Simulation summary

We ran r2SCAN meta-GGA on KRb3In4Pb2Sn2 (I4mm) and found that its frequency of the highest optical mode at Γ in the computed cell is 137.2 1/cm and its energy of mixing ΔE_mix (reference states: Rb2In2PbSn and K2In2PbSn, both in space group P4mm) is 1.097 meV per atom.
We ran DFT (PBEsol) on ZrTa3Ga2 (Fmm2) and found that its bulk modulus B0 is 179 GPa.
When Rb2AuAgTe2 (C2/m) is calculated with r2SCAN meta-GGA, the electron band mass is 0.39 m0.
Experimentally, unstrained BiCuOS0.5Se0.5 (alloy, P4/nmm) has a band gap of 0.89 eV (infrared diffuse reflectance). When Cu2Bi2O2SSe (P4mm) (+2.4% uniaxial strain along [001]) is calculated with DSH, the calculated direct band gap is 1.694 eV.
We ran r2SCAN meta-GGA on Ti4BN3 (Pm-3m) and found that its E_form is -1.66 eV/atom.
We ran r2SCAN meta-GGA on tetragonal ZrTiPd (P4/nmm, tetragonal) (+0.8% biaxial strain in the (001) plane) and found that its cell parameter a is 3.220 Å, its c-axis lattice parameter is 10.44 Å, its mass density is 7.528 g/cc, its average distance from each atom to its closest neighbor is 2.791 Å, its shortest bond length from Zr to its first coordination sphere is 2.916 Å and its largest Zr–ligand distance in the first coordination shell is 3.325 Å.
When hexagonal WMoTaC3 (P-6, hexagonal) is calculated with HISS, the D(E) averaged from about 0.2 eV below to about 0.2 eV above EF is 0.281 states/eV per atom.
We ran DFT (PBEsol) on cubic MgTiRuIr (F-43m, cubic) (+2% biaxial strain in the (111) plane) and found that its lowest optical-branch frequency at the BZ center (negative for an imaginary mode) is 149.9 1/cm.